Computed values

ordered K₂Se₀.₂₅S₀.₇₅ (Pm3̄m) by PBEsol => theoretical density 2.017 g/cc, mean NN distance 3.186 Å, lattice parameter along the a axis 7.379 Å, mean bond length at the S site for 8-fold coordination 3.181 Å, mean bond length at the Se site for 8-fold coordination 3.239 Å
inverse perovskite Sc₃InC by r2SCAN => atomic volume 18.7 Å^3/atom
NbMo (Pm-3m), 1 + 1 superlattice by MACE-MPA-0 (machine-learned potential) => bulk modulus 254 GPa
sulvanite-type Cu₃NbTe₄ by PBEsol => VRH Poisson's ratio 0.232, longitudinal wave velocity of the polycrystalline aggregate 3.233 km s⁻¹, polycrystalline shear wave velocity 1.911 km s⁻¹, ΘD (elastic) 215.1 K
ordered Hg₀.₅Zn₀.₅S (P3m1) by PBEsol => bulk modulus 66 GPa
hexagonal dilithium peroxide (P6₃/mmc) by PBEsol => lattice parameter along the a axis 3.123 Å, c lattice constant 7.571 Å, theoretical density 2.382 g/cc, mean NN distance 1.787 Å, distance from lithium to the closest atom in its first coordination shell 1.959 Å, largest Li–ligand distance in the first coordination shell 2.127 Å [experimental value: a = 3.183, c = 7.726 Å (diffraction), density = 2.3 g/cm³]
alpha-dilithium oxide, +2% equibiaxial strain in (001) by PBEsol => CBM effective mass 0.52 m_0
ordered Sn₀.₂₅Si₀.₇₅ (P4̄m2), +1.5% equibiaxial strain in (001) by PBEsol => bulk modulus 70 GPa
gallium mononitride by PBEsol => shear modulus (VRH average) 106.9 GPa, Young's modulus (Voigt–Reuss–Hill average) 270.1 GPa, second-order elastic constant C11 345.1 GPa, second-order elastic constant C12 129.7 GPa, second-order elastic constant C13 94.08 GPa [experimental value: shear modulus = 121 GPa (wurtzite, single crystal, indentation), Young's modulus = 295 GPa (nanoindentation), C11 = 373 GPa (wurtzite, 300 K), C12 = 145 GPa (wurtzite, single crystal, bulk), C13 = 106 GPa (single crystal, 300 K)]
TaMo (Pm-3m) by PET-OMat-S (machine-learned potential) => formation energy from the elements -0.18 eV per atom
antiperovskite Ca₃NSb by PET-OMAD-S (machine-learned potential) => longitudinal wave velocity of the polycrystalline aggregate 5.858 km s⁻¹, polycrystalline shear wave velocity 3.737 km s⁻¹, ΘD (elastic) 435.4 K
ordered In₀.₇₅Ga₀.₂₅Sb (P4̄3m) by PBEsol => atomic volume 33.1 Å^3/atom
boron nitride (F4̄3m) by PBE => CBM effective mass 0.39 m_0
Nb (Im-3m), -0.75% biaxial strain in the (001) plane by PBEsol => theoretical density 8.846 g/cc, mean NN distance 2.830 Å, distance from niobium to the closest atom in its first coordination shell 2.830 Å, largest Nb–ligand distance in the first coordination shell 2.830 Å, out-of-plane strain ε⊥ for the (001) orientation 0.886 % [experimental value: unstrained Nb (bc cubic, Im-3m): density = 8.57 g/cm³ (293 K)]
ordered Sn₀.₁₂₅Si₀.₈₇₅ (P4̄m2) by PBE0@PBE => theoretical minimum direct band gap 1.437 eV
palladium by PBE => atomic volume 15.3 Å^3/atom [experimental value: volume = 14.71 Å³/atom (diffraction)]